Compound; Symmetry; System; Functional; Remark; Calculated band gap [eV]; experimental value
LiBaB9O15; R-3c; -; PBE0; -; 8.17; -
CdCl2 (cadmium dichloride); R-3m; -; PBE0; -; 5.86; band gap 6.4 eV (single crystal, near-normal-incidence reflectance)
Cs2CO3 (dicesium carbonate); P21/c; -; LAK; -; 3.67; -
Cu3SbSe4; I-42m; on the r2SCAN structure; HISS; -; 0.22; band gap 0.31 eV (300 K, reported gaps scatter widely, probably defects, absorption)
beta-K3AlF6; I4/m; -; r2SCANh; -; 8.66; -
CsLaP4O12; P21; on the r2SCAN structure; DD-r2SCANH with spin-orbit coupling; -; 9.70; -
cubic cadmium monosulfide; F-43m; -; r2SCAN0; -; 3.04; band gap 2.53 eV (zincblende, 0 K, direct)
alpha-Al2O3; R-3c; -; r2SCAN; -; 7.09; band gap 8.8 eV (α (sapphire))
tetragonal thallium monoselenide; I4/mcm; on the r2SCAN+rVV10 structure; HISS; -; 0.67; band gap 0.74 eV
B1 lithium chloride; -; -; B3LYP; -; 7.98; band gap 9.4 eV (NaCl structure)
CsCl-type caesium iodide; -; -; HSEsol; -; 4.80; band gap 6.3 eV (B2 (CsCl-type))
kesterite-type CZGeSe; -; -; AM05; -; 0.00; band gap 1.38 eV (powder, diffuse reflectance)
cubic caesium silver indium chloride; -; on the r2SCAN+rVV10 structure; HSE06 with spin-orbit coupling; -; 2.35; -
rocksalt rubidium chloride; -; on the r2SCAN+rVV10 structure; LC-ωPBE; -; 11.72; band gap 8.2 eV (rocksalt, 80 K, direct, Γ15(3/2)-Γ1 interband threshold, optical absorption)
chalcopyrite AgInS2; I-42d; on the r2SCAN structure; LC-ωPBE; -; 6.27; band gap 1.9 eV (chalcopyrite)
rhombohedral lanthanum aluminium oxide; R-3c; -; AM05; -; 4.01; band gap 5.6 eV (single crystal, optical measurement)
CaMg2Bi2; P-3m1; on the r2SCAN+rVV10 structure; B3LYP; -; 1.60; -
CsCuS6; P-1; -; HSE06; -; 2.30; band gap 2.2 eV
tetragonal potassium azide; I4/mcm; -; B3LYP; -; 5.78; -
hexagonal perovskite Ba5Ta4O15; -; -; revPBE; -; 3.21; band gap 3.98 eV (powder, UV-vis diffuse reflectance)
spinel cadmium thioindate; -; -; revTPSS; -; 1.38; band gap 2.2 eV (single crystal, 0 K, electrical measurements)
alpha-Zn3P2; P42/nmc; on the r2SCAN structure; HISS; -; 1.51; band gap 1.5 eV (tetragonal, direct)
GdScO3; Pnma; -; PBE0; -; 6.98; -
LiZnP; F-43m; -; HSE06; -; 1.91; band gap 2.04 eV (optical measurement at room temperature)
Ba2BiFeS5; Pnma; -; RPBE; -; 0.91; band gap 1.28 eV (orthorhombic Pnma, powder, UV-vis-NIR absorption)
Ba2ZnSi2O7; C2/c; -; B3LYP; -; 6.07; -
Cu2MgSiS4; Pmn21; on the r2SCAN structure; LC-ωPBE; -; 8.06; band gap 3.2 eV (orthorhombic)
Ca10Ge16B6O51; Pba2; on the r2SCAN structure; PBE0; -; 5.70; -
delta-Er2S3; P21/m; on the r2SCAN structure; mBJ; 4f levels left out; 2.37; band gap 2.58 eV (monoclinic, single crystal)
1T-PtS2; P-3m1; on the r2SCAN+rVV10 structure; LC-ωPBE; -; 5.55; band gap 0.95 eV (layer-type structure)
B2 thallium monochloride; -; on the r2SCAN+rVV10 structure; HSE06; -; 2.73; band gap 3.22 eV (indirect)
Ba2YInSe5; Cmc21; -; PBEsol; -; 1.08; band gap 2.31 eV (powder, diffuse reflectance)